Calculated properties

- TaPt$_2$ (Cmcm, no. 63), (010) surface: r²SCAN surface energy per unit area 2.47 J/m²
- Ga$_2$Ti$_4$N$_3$ (R$\bar{3}$m, no. 166): r²SCAN bulk modulus B 185 GPa
- ScV3O9 (C2/c): HSE06 theoretical VBM–CBM gap 4.11 eV
- CF-type monocalcium aluminate: DD-r²SCANH difference between the lowest direct and fundamental band gaps (E$_{dir}$ − E$_g$) in DD-r2SCANH 0.00 eV
- CaPbS$_2$ (Cmmm, no. 65): r²SCAN+rVV10 G 36 GPa, E 91 GPa
- nickel nitrate (R$\bar{3}$, no. 148): r²SCAN+U+rVV10 theoretical lowest direct bandgap 3.60 eV
- ThPtSn (F-43m): r²SCAN high-frequency dielectric constant ε$_∞$ (r2SCAN) 21.94
- Sr$_7$Pt$_7$ScGaF$_{48}$ (P1, no. 1): r²SCAN net spin moment 0.00 Bohr magnetons per atom
- Hf$_2$TaSi$_2$ (P4/mbm, no. 127): r²SCAN average energy of a set of vacancies 3.24 eV
- Ruddlesden–Popper Ba$_3$Sn$_2$O$_7$: HSE06 theoretical lowest direct bandgap 3.97 eV, theoretical band gap with SOC 3.64 eV
- LaZr$_2$VO$_8$ (I$\bar{4}$2m, no. 121): r²SCAN net spin moment 0.00 Bohr magnetons per atom
- KB$_4$C$_2$N$_3$ (Cmcm, no. 63), neutral missing N atom (v$_{N}$): r²SCAN change in net magnetic moment per vacancy 1 Bohr magnetons
- Pt$_3$Ge$_2$ (Cmcm, no. 63): r²SCAN density ρ 14.99 g/cm3, energy relative to competing phases 10 meV/atom, cohesive energy of the solid 5.40 eV per atom, density of states at the Fermi level 0.36 per eV per atom
- K$_{16}$Hg$_5$Te$_8$ (P4/mmm, no. 123): G0W0 with spin-orbit coupling theoretical VBM–CBM gap 1.91 eV
- LaYCu4 (C2/m): r²SCAN theoretical VBM–CBM gap 0.00 eV
- BaCaSiO$_4$ (Pnma, no. 62): HSE06 volume per atom 16.3 Å³ per atom [measured: BaCaSiO4 (P63mc): volume 13.17 Å³/atom (diffraction)]
- Mn$_6$Ti$_8$O$_{25}$ (Pm$\bar{3}$m, no. 221): r²SCAN+rVV10 net spin moment 0.00 Bohr magnetons per atom
- Sc$_3$ZrN (R$\bar{3}$m, no. 166): r²SCAN density ρ 4.17 g/cm3, energy relative to competing phases 24 meV/atom, cohesive energy of the solid 5.37 eV per atom, density of states at the Fermi level 0.54 per eV per atom
- L10 VPt: r²SCAN net spin moment 0.00 Bohr magnetons per atom
- Ca$_3$BiI$_3$ (Pmmm, no. 47): r²SCAN+rVV10 net spin moment 0.00 Bohr magnetons per atom
- Bi$_{12}$AuTa$_3$O$_{28}$ (P1, no. 1), (010) surface: r²SCAN surface energy per unit area 0.47 J/m²
- CaCdGe$_2$N$_4$ (I$\bar{4}$, no. 82): r²SCAN net spin moment 0.00 Bohr magnetons per atom
- CuSb(PO$_4$)$_2$ (C2/m, no. 12): HSE06 theoretical lowest direct bandgap 2.18 eV
- Mg$_2$SnSiP$_4$ (I$\bar{4}$, no. 82): G0W0@r²SCAN theoretical QP gap at the G0W0 level 2.55 eV
- TlGa2AlAs4 (I-4): HSE06 theoretical VBM–CBM gap 0.90 eV
- CoNi$_3$Sb$_4$ (Pmma, no. 51): r²SCAN net spin moment 0.00 Bohr magnetons per atom
- YZnGaGe (P$\bar{3}$m1, no. 164), (01$\bar{1}$2) surface: r²SCAN work function φ 4.17 eV
- Ca4Bi6O13 (Amm2): r²SCAN CBM effective mass 0.38 m_0
- Hf$_2$ZrCN$_2$ (P6$_3$/mmc, no. 194): r²SCAN bulk modulus B 261 GPa
- HoPt$_3$ (Pm$\bar{3}$m, no. 221), neutral missing Pt atom (v$_{Pt}$): r²SCAN with the RPA's correction Pt vacancy formation energy with RPA correction 1.95 eV
- Y$_2$Bi$_{12}$GeRuO$_{24}$ (R$\bar{3}$, no. 148): r²SCAN volume per atom 16.4 Å³ per atom
- KCu2Au3 (P6/mmm), (11-20) surface: r²SCAN+rVV10 work function φ 4.13 eV